Computed values

When a freestanding sheet of GdLaBr6 is calculated with GGA-PBE, the electron affinity is 5.20 eV.
We ran GGA-PBE on hexagonal HoFe3B3 (P63/mmc) and found that its average volume per atom is 12.0 Å³ per atom.
When tetragonal Cs2CuSbBr6 (P4/mmm) is calculated with GGA-PBEsol, the E_form is -1.13 eV atom⁻¹.
When tetragonal RuCoAl2 (I4/mmm) (+2% strain along the [100] axis, no transverse cell relaxation) is calculated with MACE-MPA-0 (machine-learned potential), the E(ε) − E(0) is 5.397 meV per atom and the uniaxial normal stress (compression negative) is 6.667 GPa.
We ran GGA-PBEsol on tetragonal Mn5CdSe (P4/mmm) (+1.6% biaxial strain in (001), no Poisson relaxation) and found that its magnetization M is 0.00 μB/atom.
When a sheet of HfSe2 (-0.8% biaxial strain in its plane) is calculated with SevenNet-0+D3(BJ) (machine-learned potential), the lowest ω_opt(Γ) (< 0 if imaginary) is 103.3 cm-1.
When NaNbS2 (P63/mmc) (-3.6% biaxial strain in the (10-10) plane) is calculated with GGA-PBE, the theoretical Eg is 0.68 eV.
When monoclinic NiPS3 (C2/m) is calculated with MACE-MPA-0+D3(BJ) (machine-learned potential), the average volume per atom is 18.1 Å³ per atom.
We ran HSE06@PBE on a sheet of MoS2 (+1.6% biaxial strain in its plane) and found that its theoretical Eg^dir is 2.108 eV.
When orthorhombic Sr2Nb2O7 (Cmc21) is calculated with GGA-PBEsol, the average volume per atom is 13.7 Å³ per atom. Experimentally, it has a volume of 13.58 Å³/atom (diffraction).
When trigonal Ga2AlSbAs2 (P3m1) is calculated with LDA, the bulk modulus B0 is 65 GPa.
When orthorhombic BaAg2ZrTe4 (Cmm2) (+1% strain applied along the [010] axis) is calculated with B3LYP, the theoretical Eg^dir is 2.704 eV.
When tetragonal AlTaO4 (I41/a) is calculated with MACE-MPA-0 (machine-learned potential), the energy per atom referenced to the P-4m2 structure is -140.7 meV per atom.
We ran BLYP on trigonal ordered In0.5Ga0.125Al0.375N (P3m1) (remark: doubtful: it includes the strain energy of another functional's geometry) and found that its E_form is -0.58 eV atom⁻¹.
We ran GGA-PBEsol on tetragonal La2ScAlO6 (P4/mmm) and found that its bulk modulus B0 is 189 GPa.
When tetragonal NdPd2Si2 (I4/mmm) ((001)-plane biaxial strain: +1.6%) is calculated with r²SCAN, the N(E) within ~0.2 eV of EF is 0.622 states/eV per atom, the near-EF spin polarization is 12.72 % and the highest spin moment of any atom is 2.796 Bohr magnetons.
We ran r2SCAN+rVV10 on trigonal TiTa7Al2C6 (P3m1) and found that its N(E) within ~0.4 eV of EF is 0.244 states/eV per atom.
When wurtzite CdSe (P63mc) is calculated with r²SCAN, the theoretical Eg^dir is 1.105 eV. Experiment gives it a band gap of 1.8 eV (0 K).
When rhombohedral PtAu (R-3m) is calculated with optB88-vdW, the N(E) within ~0.2 eV of EF is 0.599 states/eV per atom and the avg. Fermi velocity vF is 6.276 10⁵ m/s.
We ran GGA-PBEsol on trigonal PdAu2InSn (P3m1) (using the CoAu2InSn cell parameters) and found that its N(E) within ~0.2 eV of EF is 0.329 states/eV per atom.
When hexagonal ScAg2 (P6/mmm) (pressurized to 3 GPa) is calculated with GGA-PBEsol, the average volume per atom is 17.8 Å³ per atom.
When cubic CoTi (Pm-3m) is calculated with GGA-PBE (remark: doubtful), the near-EF spin polarization is 44.28 %.
We ran rSCAN on cubic BiSb (Pm-3m) (remark: doubtful) and found that its N(E) within ~0.2 eV of EF is 0.595 states/eV per atom.
We ran GGA-PBEsol on trigonal ordered Sn0.125Ge0.625Si0.25 (P3m1) (-1% strain applied along the [0001] axis) and found that its N(E) within ~0.2 eV of EF is 0.094 states/eV per atom.